First-principles data

Calculations on ordered Zn0.5Cd0.5WO4 (P2) (uniaxially strained by +1.6% along [100]) with PBE yield an electron effective mass m* of 1.61 m0.
When unstrained InP (F-43m) is measured, the volume is 25.41 Å³/atom (diffraction). Calculations on wurtzite indium monophosphide (uniaxially strained by -1.6% along [1-100]) with GFN1-xTB (tight binding) yield a V/N of 26.5 Å³/atom.
With r2SCAN, we obtain for beta-BiPd a ΔE_f of -0.25 eV atom⁻¹.
Calculations on RuCoAl2 (I4/mmm) (+2% strain along the [100] axis, no transverse cell relaxation) with PW91 (remark: doubtful) yield a density of states within about 0.2 eV of the Fermi energy of 0.546 states/eV per atom.
Calculations on yttrium monoaluminate (R-3) (at 4 GPa) with PBEsol yield a relative volume change of -2.132 %.
With PBEsol, we obtain for Rb5AgTe3 (P-62m) a lowest Γ-point phonon frequency excluding acoustic modes (imaginary reported as negative) of 13.05 1/cm.
With PW91, we obtain for MnCoPt3Ni3 (P4mm) a total magnetic moment per atom of 1.00 Bohr magnetons per atom.
With PBE, we obtain for ordered In0.2Ga0.8N (Imm2) a density ρ of 6.139 g/cc, an average nearest-neighbor distance ⟨d_NN⟩ of 1.985 Å, an a of 3.278 Å, a lattice constant b of 16.47 Å, a c-axis lattice parameter of 4.647 Å and a mean bond length between the N site and its 4 nearest neighbours of 2.015 Å.
As measured, CuGaO2 (delafossite, R-3m) has a bulk modulus of 202 GPa (powder). Calculations on 2H delafossite copper(I) gallium oxide with MACE-MPA-0 (machine-learned potential) yield a bulk elastic modulus of 131 GPa.
Experimentally, Mg3CdTe4 (alloy, F-43m) has a band gap of 2.8 eV (film). Calculations on Mg3CdTe4 (P-43m) (+1.12% shear strain between [001] and [110]) with HSE06@PBE yield a computed min. direct gap of 2.472 eV.
With PBEsol, we obtain for Ba2BiIrO6 (Fm-3m) a V/N of 15.2 Å³/atom.
With LDA, we obtain for MgNiS2 (Fd-3m) a density ρ of 4.189 g/cc, an average nearest-neighbor distance ⟨d_NN⟩ of 2.395 Å, an a of 9.772 Å and a mean bond length between the Mg site and its 6 nearest neighbours of 2.552 Å.
Calculations on ZrPt3S4Se4 (P2/m) with LDA (remark: doubtful: it includes the strain energy of another functional's geometry) yield a ΔE_f of -0.64 eV atom⁻¹.
Calculations on NaSnS2 (Imma) with SevenNet-l3i5 (machine-learned potential) yield a bulk elastic modulus of 44 GPa.
Calculations on tungsten(VI) sulfide (P4/ncc) with HSE06 yield a computed electronic band gap of 1.38 eV.
Measurements on Ag (Fm-3m) find a band gap of 0 eV (a metal, no gap). With AM05, we obtain for 2H-metallic silver a computed electronic band gap of 0.00 eV.
With PBE+D3(BJ), we obtain for NbW3S8 (P-6m2) ((0001) biaxial strain, ε = -2.4%) an a of 3.111 Å, a c-axis lattice parameter of 24.25 Å, a density ρ of 7.356 g/cc, an average nearest-neighbor distance ⟨d_NN⟩ of 2.406 Å, a shortest Nb nearest-neighbour distance of 2.428 Å and a longest Nb bond length in the first coordination shell of 2.428 Å.
Measurements on HfO2 (amorphous) find a band gap of 5.7 eV (electron energy loss spectroscopy). With GW (G₀W₀@PBE), we obtain for c-hafnium(IV) oxide a computed electronic band gap of 5.43 eV.
Calculations on normal spinel dimagnesium titanate (Fd-3m) with r2SCAN yield a computed electronic band gap of 5.00 eV.
With PET-OMat-S+D3(BJ) (machine-learned potential), we obtain for Pb2CaI6 (P3m1) (+0.75% biaxial strain in the (0001) plane) an energy difference ΔE with respect to the unstrained lattice of 0.399 meV atom⁻¹ and a ⟨σ_∥⟩ (tension positive) of 0.204 GPa.
As measured, unstrained Si (Fd-3m) has a volume of 20.02 Å³/atom (298 K, diffraction). Calculations on elemental silicon (C2/m) (uniaxially strained by +3.6% along [100]) with GFN1-xTB (tight binding) yield a V/N of 23.3 Å³/atom.
Calculations on TiMo (Cmmm) (uniaxially strained by +2% along [001]) with EAM (force field) (remark: doubtful: it relaxed to a cell whose proportions differ from the given one's by over 8%) yield an energy difference ΔE with respect to the unstrained lattice of 4.490 meV atom⁻¹ and a uniaxial stress σ (positive in tension) of 4.351 GPa.
Calculations on Hf2ZrS6 (C2/m) with HSE06@PBE yield a computed electronic band gap of 1.67 eV.
Calculations on In2GaAl5N8 (P3m1) (-1.6% biaxial strain in the (0001) plane) with HSE06@PBE yield a computed min. direct gap of 1.911 eV.
Calculations on a sheet of ordered GaSe0.5S0.5 with RPBE (remark: without LO-TO splitting) yield a highest optical phonon frequency at Γ of 315 1/cm.
With HSE06@PBE, we obtain for AlGaAs2 (P-4m2) (-0.8% biaxial strain in the (001) plane) a computed min. direct gap of 1.949 eV.
With SevenNet-0 (machine-learned potential), we obtain for ScInGa2S6 (R3) a bulk elastic modulus of 74 GPa.
When unstrained LaCuOSe (P4/nmm) is measured, a = 4.067, c = 8.797 Å (powder, X-ray diffraction). Calculations on lanthanum copper oxyselenide (P4/nmm) ((001) biaxial strain, ε = +1%) with PBEsol yield an a of 4.057 Å, a c-axis lattice parameter of 8.538 Å, a density ρ of 7.029 g/cc, an average nearest-neighbor distance ⟨d_NN⟩ of 2.426 Å, a shortest Se nearest-neighbour distance of 2.488 Å and a longest Se bond length in the first coordination shell of 2.488 Å.
With PBEsol, we obtain for V3As2Se3 (P-62m) a V/N of 17.1 Å³/atom.
With PBE, we obtain for ScGa2AlO6 (R3) (R3 atomic arrangement with 23% mixed pairs) a density ρ of 5.017 g/cc, an average nearest-neighbor distance ⟨d_NN⟩ of 1.938 Å, an a of 5.062 Å and a c-axis lattice parameter of 27.51 Å.
Calculations on HCoS2 (Cmcm) with r2SCAN yield a density of states within about 0.2 eV of the Fermi energy of 0.182 states/eV per atom.
With SevenNet-l3i5 (machine-learned potential), we obtain for PtPd2NiSi4 (Pm) ((001) biaxial strain, ε = -0.75%) an energy difference ΔE with respect to the unstrained lattice of 0.791 meV atom⁻¹ and a ⟨σ_∥⟩ (tension positive) of -1.147 GPa.